Compound; Symmetry; System; Method; Remark; Result; experiment
TaNiPt intermetallic; C2/m; +2% biaxial strain parallel to (001); r2SCAN meta-GGA; -; "density of states within about 0.4 eV of the Fermi level 0.448 states/eV per atom; energy relative to the unstrained cell 15.81 meV/atom; mean in-plane stress, positive in tension 8.143 GPa"; -
WNi3 intermetallic; P21/m; -; r2SCAN meta-GGA; -; mean distance from the W site to its 12 nearest neighbours 2.543 Å; -
alpha-titanium aluminum carbide 312; -; -2% biaxial strain parallel to (11-20); PET-MAD-S 1.6 (machine-learned potential); -; volume 12.4 Å³ per atom; -
RbCrSe2O8; P-3; -; CHGNet 0.3.0 (machine-learned potential); without LO-TO splitting; highest zone-center phonon 848 cm⁻¹; -
Ba4Sr3MgGe4 (barium strontium magnesium germanide); Pm; +2.25% biaxial strain parallel to (001); DFT (PBEsol); -; "energy relative to the unstrained cell 4.487 meV/atom; mean in-plane stress, positive in tension 0.965 GPa"; -
Na2SrSe2; P-3m1; +2% biaxial strain in the (11-20) plane, other dimensions held; r2SCAN meta-GGA; -; "hole mass (harmonic mean over directions) 0.766 m_e; energy relative to the unstrained cell 5.248 meV/atom; mean in-plane stress, positive in tension 1.490 GPa"; -
stannite-type Cu2HgGeS4; -; uniaxial strain ∥ [100]: +1%; HSE06 hybrid DFT; -; volume 20.2 Å³ per atom; unstrained Cu2HgGeS4 (I-42m): volume = 19.84 Å³/atom (diffraction)
Mg2LaTaO6; R3; -; TASK; -; calculated band gap 5.34 eV; -
Na2SeS; P63mc; +0.8% biaxial strain in the (10-10) plane; LMBJ; -; hole mass (harmonic mean over directions) 1.482 m_e; -
Be3HgS4 (beryllium mercury sulfide); P-43m; -; HSE06 hybrid DFT; -; volume 16.9 Å³ per atom; -
BaCaRu2O6 (barium calcium ruthenium oxide); Pmn21; at p = 2.5 GPa; r2SCAN meta-GGA; -; density of states within about 0.4 eV of the Fermi level 0.807 states/eV per atom; -
Sr3Zn6Al3PbGe2; Fmm2; -; r2SCAN meta-GGA; -; formation energy -0.35 eV per atom; -
hexagonal zirconium monoxide; P-62m; +1.5% equibiaxial strain in (0001), other strain components zero; HSE06 hybrid DFT; -; calculated band gap 0.00 eV; -
Ti3Mo2Al; P4/mmm; at 4 GPa; HSE06 hybrid DFT; -; density of states within about 0.2 eV of the Fermi level 0.664 states/eV per atom; -
Hf5ZrS3 (hafnium zirconium sulfide); R3; -; MS-B86bl; -; volume 19.3 Å³ per atom; -
HgPb3Se2Te2; Cmmm; +2.4% biaxial strain in the (010) plane; r2SCAN meta-GGA; -; "lattice constant a 8.944 Å; lattice constant b 12.85 Å; lattice constant c 4.457 Å; density 8.010 g/cm³; mean distance to the nearest neighbour 3.088 Å; shortest distance from Te to its first shell of neighbours 3.030 Å"; -
Zr4NiCu intermetallic; I422; -; SevenNet-l3i5 (machine-learned potential); -; formation energy -0.22 eV per atom; -
AlGaTeSSe; Pc; +3.38% [100]/[010] shear strain; PET-OMat-S+D3(BJ) (machine-learned potential); -; "energy relative to the unstrained cell 2.350 meV/atom; shear stress 0.804 GPa"; -
Mn2Co5 intermetallic; R-3m; -; r2SCAN meta-GGA; -; volume 11.7 Å³ per atom; -
NaSr3Pd intermetallic; I4mm; -; PET-MAD-S 1.6 (machine-learned potential); -; lowest optical phonon at the zone centre (negative if imaginary) 60.20 cm⁻¹; -
plutonium monosulfide; Pm-3m; -; DFT-LDA; -; bulk modulus 110 GPa; PuS (Fm-3m): bulk modulus = 119 GPa
CrAl12 intermetallic; Im-3; -; r2SCAN meta-GGA; -; "density of states within about 0.4 eV of the Fermi level 0.370 states/eV per atom; shear modulus (Hill average) 62.26 GPa; Young's modulus (Hill average) 153.5 GPa; elastic constant C11 174.0 GPa; elastic constant C12 56.80 GPa; elastic constant C44 64.83 GPa"; -
CoNiP (cobalt nickel phosphide); P4/nmm; +1.5% biaxial strain parallel to (100); WC; -; volume 10.8 Å³ per atom; -
MoMnFeGa intermetallic; F-43m; -; PET-OMat-S (machine-learned potential); -; formation energy -0.07 eV per atom; -